Crystal, Space group, System, Functional, Remark, Result, experimental value
tricalcium tungstate, Fm-3m, -, r²SCAN, doubtful, mean electron mass 0.90 electron masses, -
CuAgIrBr6, R3, "+2.4% biaxial strain in the (0001) plane, other dimensions held", HSE06+D3(BJ), -, net moment 0.11 μB per atom, -
PbSe₂Zn, I-42d, -, r²SCAN, doubtful: it relaxed to a cell whose proportions differ from the given one's by over 8%, energy of formation -0.60 eV per atom, -
Cd₄PbS₃Se₂, C2/m, -, LDA, doubtful: it includes the strain energy of another functional's geometry, energy of formation -0.60 eV per atom, -
BaO₆RuTi, P-31m, at 3 GPa, r²SCAN, -, calculated band gap 0.00 eV, -
NiCo2CuAl4, R-3m, -, PBEsol, -, energy of formation -0.51 eV per atom, -
Cl₄MnSr, P2/m, spins parallel, WC, -, largest spin moment on one atom 4.383 μB, -
MoNb₈, I4/mmm, -, PBEsol, -, bulk modulus 191 GPa, -
manganese ditelluride, Fd-3m, -, LDA, "doubtful: differences from other cells or methods may come from unequal k-meshes, smearings or other settings", spin polarisation near the Fermi level -4.56 %, -
alpha-tin selenide, Pnma, +1.12% shear strain between [010] and [001], r²SCANh, -, calculated smallest direct gap 1.553 eV, "unstrained SnSe (orthorhombic (GeS-type, Pnma)): smallest direct gap 1.07 eV (single crystal, 20 K, photoreflectance)"
C₁₀H₂I₂O₂S₂, P2₁/c, at 1.5 GPa, r²SCAN+D4, -, volume 14.8 Å³ per atom, "C10H2I2O2S2 (P21/c) at ambient pressure: volume 16.37 Å³/atom (93 K, diffraction)"
Mo6MnFeAl4C4, Cm, +2.4% uniaxial strain along [010], HSE06, -, calculated band gap 0.00 eV, -